{"formula": "KHF2 (potassium hydrogen fluoride)", "sg": "P63/mmc", "case": "in the TlHF2 lattice", "xc": "r2SCAN meta-GGA", "theoretical VBM–CBM gap [eV]": 7.04}
{"formula": "TiCu2Ga5", "sg": "I4/mmm", "case": "(001) in-plane biaxial strain of -0.5%", "xc": "GGA-PBEsol", "theoretical VBM–CBM gap [eV]": 0.00}
{"formula": "Sr3Rh7Cu2", "sg": "R-3m", "xc": "HSE06 hybrid DFT", "theoretical VBM–CBM gap [eV]": 0.00}
{"formula": "Na2BePbP2", "sg": "P3m1", "case": "(0001) in-plane biaxial strain of -1%", "xc": "B1WC", "theoretical VBM–CBM gap [eV]": 0.94}
{"formula": "CuPN2", "sg": "I-42d", "case": "(100) in-plane biaxial strain of +1.6%", "xc": "HSE06 hybrid DFT", "theoretical VBM–CBM gap [eV]": 3.37}
{"formula": "K2SrZn2S4", "sg": "C2/m", "xc": "evGW@r2SCAN", "theoretical VBM–CBM gap [eV]": 4.37}
{"formula": "Ca5Pb4Al", "sg": "P4/mmm", "xc": "M06-SX", "theoretical VBM–CBM gap [eV]": 0.00}
{"formula": "GeBi2Te4", "sg": "R-3m", "case": "(10-10) in-plane biaxial strain of -1%", "xc": "HSE06 hybrid DFT", "theoretical VBM–CBM gap [eV]": 0.94, "lab value": "unstrained GeBi2Te4 (R-3m): optical gap = 0.23 eV (298 K)"}
{"formula": "Sr2CrTaO6", "sg": "P4/mcc", "xc": "GW (G0W0@r2SCAN)", "remark": "not the ground state", "theoretical VBM–CBM gap [eV]": 2.58}
{"formula": "SrMoS4", "sg": "I41/amd", "case": "(001) in-plane biaxial strain of +4.5%", "xc": "TASK", "theoretical VBM–CBM gap [eV]": 1.87}
{"formula": "Sr2LuInTe4", "sg": "P2/m", "xc": "r2SCAN meta-GGA", "remark": "doubtful: the gap is so narrow that the bands may be crossed or inverted", "theoretical VBM–CBM gap [eV]": 0.09}
{"formula": "MgHfPtZn", "sg": "P42/mmc", "case": "(001) in-plane biaxial strain of +2.4%", "xc": "LDA (VWN)", "theoretical VBM–CBM gap [eV]": 0.00}
{"formula": "CsMoSO6", "sg": "P312", "xc": "PBEsol+DMFT", "theoretical VBM–CBM gap [eV]": 0.52}
{"formula": "FeGa3 (iron trigallide)", "sg": "P42/mnm", "case": "uniaxially strained by +1.5% along [100]", "xc": "r2SCAN meta-GGA", "theoretical VBM–CBM gap [eV]": 0.59}
{"formula": "TiCr2Co9", "sg": "P4/mmm", "xc": "HSE06 hybrid DFT", "theoretical VBM–CBM gap [eV]": 0.00}
{"formula": "CrB-type yttrium monosilicide", "xc": "HSE06 hybrid DFT", "theoretical VBM–CBM gap [eV]": 0.00, "lab value": "band gap = 0 eV (metallic, no gap)"}
{"formula": "wurtzite-derived Mg2PN3", "case": "+2.4% biaxial strain in (100), no Poisson relaxation", "xc": "DD-r2SCANH", "theoretical VBM–CBM gap [eV]": 5.68, "lab value": "unstrained Mg2PN3 (Cmc21): optical gap = 5.0 eV (at an unstated temperature, by diffuse reflectance spectroscopy)"}
{"formula": "C2H4O2SSe", "sg": "Pc", "case": "uniaxially strained by -3% along [010]", "xc": "HSE06+D3", "theoretical VBM–CBM gap [eV]": 4.44}
{"formula": "LaCu3Sb2", "sg": "P-3m1", "xc": "HSE06 hybrid DFT", "theoretical VBM–CBM gap [eV]": 0.00}
{"formula": "Ir3GaGe2", "sg": "P6/mmm", "case": "in the Co3GaGe2 lattice", "xc": "HSE03", "theoretical VBM–CBM gap [eV]": 0.00}
{"formula": "InPt5Pd2", "sg": "I4/mmm", "xc": "HSE06 hybrid DFT", "theoretical VBM–CBM gap [eV]": 0.00}
{"formula": "Ti3Mo4", "sg": "I4/mmm", "case": "(001) in-plane biaxial strain of -0.8%", "xc": "HSE06 hybrid DFT", "theoretical VBM–CBM gap [eV]": 0.00}
{"formula": "AlW7", "sg": "P4/mmm", "xc": "GGA-PBEsol", "theoretical VBM–CBM gap [eV]": 0.00}
{"formula": "AgSO3 (silver dithionate)", "sg": "C2/m", "case": "in the AgSeO3 lattice", "xc": "SCAN+rVV10", "theoretical VBM–CBM gap [eV]": 0.00}
{"formula": "YTiPd6", "sg": "Pmm2", "xc": "mBEEF", "theoretical VBM–CBM gap [eV]": 0.00}
{"formula": "ordered NaMg0.5Zn0.5F3", "sg": "R3", "xc": "HSE06 hybrid DFT", "theoretical VBM–CBM gap [eV]": 7.35}
{"formula": "PtPd2Au", "sg": "P4/mmm", "xc": "r2SCAN+SOC", "theoretical VBM–CBM gap [eV]": 0.00}
{"formula": "C2H8N2", "sg": "P21/c", "xc": "TASK", "theoretical VBM–CBM gap [eV]": 6.48}
{"formula": "Hf2CSe MAX phase", "case": "(0001) in-plane biaxial strain of +2.4%", "xc": "HSE06 hybrid DFT", "theoretical VBM–CBM gap [eV]": 0.00}
{"formula": "Gd4SnPTe2", "sg": "Cmmm", "case": "P2/m configuration, 62% heteroatomic pairs", "xc": "HSE06 hybrid DFT", "theoretical VBM–CBM gap [eV]": 0.00}
{"formula": "ordered NbCoSi0.5Ge0.5", "sg": "P-4m2", "xc": "MS-PBEl", "theoretical VBM–CBM gap [eV]": 1.08}
{"formula": "Na2ZnSnS4", "sg": "I-42m", "xc": "HSE06 hybrid DFT", "theoretical VBM–CBM gap [eV]": 2.58, "lab value": "Na2ZnSnS4 (tetragonal, I-4): band gap = 3.1 eV"}